YRh2 (Fd-3m)
functional: PBEsol
volume: 17 Å³/atom
experiment: volume 17.56 Å³/atom (diffraction)

orthorhombic HfSn<sub>3</sub>O<sub>8</sub> (Pmmm), under an applied pressure of 1.5 GPa
functional: PBEsol
volume: 11 Å³/atom

triclinic Y<sub>4</sub>Mn<sub>3</sub>ZnO<sub>12</sub> (P-1)
functional: PBE+U
volume: 12 Å³/atom

wurtzite GaAs (P63mc)
functional: PBE
volume: 24 Å³/atom
experiment: GaAs (F-43m): volume 22.59 Å³/atom (diffraction)

tetragonal Mn<sub>2</sub>AuZn (P4/mmm)
functional: MACE-MPA-0 (machine-learned potential)
volume: 15 Å³/atom

monoclinic Ta<sub>5</sub>HfC<sub>3</sub>Si<sub>3</sub> (Cm), biaxially strained by -1% in the (001) plane
functional: PET-MAD-S 1.6 (machine-learned potential)
volume: 14 Å³/atom

La2ScAlO6 (Pm)
functional: PBEsol
volume: 15 Å³/atom

InP
functional: GFN1-xTB (tight binding)
volume: 27 Å³/atom
experiment: volume 25.27 Å³/atom (diffraction)

monoclinic Ti<sub>3</sub>NiSi<sub>4</sub> (Pm), +1.5% axial strain in the [001] direction
functional: LDA
volume: 14 Å³/atom

SnSi3 (P3m1), +2.4% uniaxial strain along [1-100]
functional: LDA
volume: 23 Å³/atom

hexagonal ordered Hg<sub>0.5</sub>Zn<sub>0.5</sub>Te (P6<sub>3</sub>mc)
functional: MACE-MPA-0+D3(BJ) (machine-learned potential)
volume: 32 Å³/atom

orthorhombic ZrGeSi<sub>2</sub>O<sub>8</sub> (Cmm2)
functional: PBEsol
volume: 9 Å³/atom

trigonal In<sub>2</sub>GaN<sub>3</sub> (P-3m1)
functional: GFN1-xTB (tight binding)
volume: 13 Å³/atom

orthorhombic GeTiSe<sub>4</sub> (Cmmm)
functional: PBE
volume: 24 Å³/atom

CuSe (P63mc)
functional: PET-MAD-S 1.6 (machine-learned potential)
volume: 20 Å³/atom
experiment: CuSe (P63/mmc): volume 19.31 Å³/atom (diffraction)

kappa-Co<sub>3</sub>AlC (Pm-3m)
functional: r2SCAN
volume: 10 Å³/atom